Calculated properties

Compound	Symmetry	Case	Theory	Remark	Result	observed
Lu2Ni12P7	P-6	biaxially strained by +4.5% in the (0001) plane	optB88-vdW	-	density of states N(E) averaged over approximately EF ± 0.4 eV 0.568 states/eV per atom	-
MgGaAlSe4	I-4	under 4 GPa pressure	AM05	-	calculated minimum direct band gap 2.381 eV	-
SbVSe4	P63/mmc	-	optB86b-vdW	-	magnetic moment per atom 0.17 μ_B/atom	-
Fe4Pt5Ni7	P-4m2	sheared by +4.5% between the [100] and [001] axes	DFT (PBEsol)	-	magnetic moment per atom 1.17 μ_B/atom	-
monoclinic HfO2	P21/c	-1.5% biaxial strain in the (001) plane	HSE06@PBE	-	calculated minimum direct band gap 6.043 eV	unstrained HfO2 (monoclinic, P21/c): smallest direct gap = 5.61 eV (powder, 300 K, diffuse reflectance)
TbSmNi17	R3m	-	DFT (PBE)	-	unit-cell parameter a 8.286 Å; lattice constant c 12.05 Å	-
Pd	Fm-3m	-	DFT (r2SCAN)	-	density of states N(E) averaged over approximately EF ± 0.2 eV 2.076 states/eV per atom; ⟨vF⟩ 2.879 10⁵ m/s; Voigt–Reuss–Hill shear modulus 41.22 GPa; Hill Young's modulus EH 115.2 GPa; C11 215.0 GPa; C12 171.6 GPa	shear modulus = 48.1 GPa (293 K), Young's modulus = 112 GPa (fcc, 298 K), C11 = 224 GPa (single crystal, 298 K), C12 = 176 GPa (cubic, single crystal)
AgCuAs2S2	Pmn2_1	biaxially strained by -2% in the (010) plane	PBE+D3(BJ)	-	density of states N(E) averaged over approximately EF ± 0.4 eV 0.080 states/eV per atom	-
pyrochlore Lu2Zr2O7	-	-	SevenNet-0 (machine-learned potential)	without LO-TO splitting	highest optical phonon frequency at Γ 768 cm⁻¹	-
Cu2AlGaS4	I-4	-2% biaxial strain in the (001) plane	DFT (PBE)	-	calculated minimum direct band gap 1.191 eV	-
Re2Mo2S5Se3	-	freestanding sheet	rSCAN	doubtful	E_vac − E_CBM 4.35 eV	-
Li2AuAs	Fm-3m	-	PBE+D4	-	softest optical mode frequency at q = 0 (negative if unstable) 91.90 cm⁻¹	-
GeSi3C3Sn	Pmm2	[100] axis strained uniaxially by -3%	TPSS	-	density of states N(E) averaged over approximately EF ± 0.2 eV 0.157 states/eV per atom	-
CrP	P6_3/mmc	-	DFT (r2SCAN)	doubtful: it includes the strain energy of another functional's geometry	E_form -0.39 eV atom⁻¹	CrP (Pnma): formation enthalpy = -124.2 kJ/mol (298.15 K, chemical vapour transport equilibria)
CdZn2S3	P3m1	-	PET-OMat-S (machine-learned potential)	-	mean atomic volume 22.1 Å^3/atom	-
Mo2S3Se	P3m1	+3% biaxial strain parallel to (0001), zero out-of-plane strain	LAK	-	directionally averaged hole effective mass (harmonic mean) 0.658 m_0	-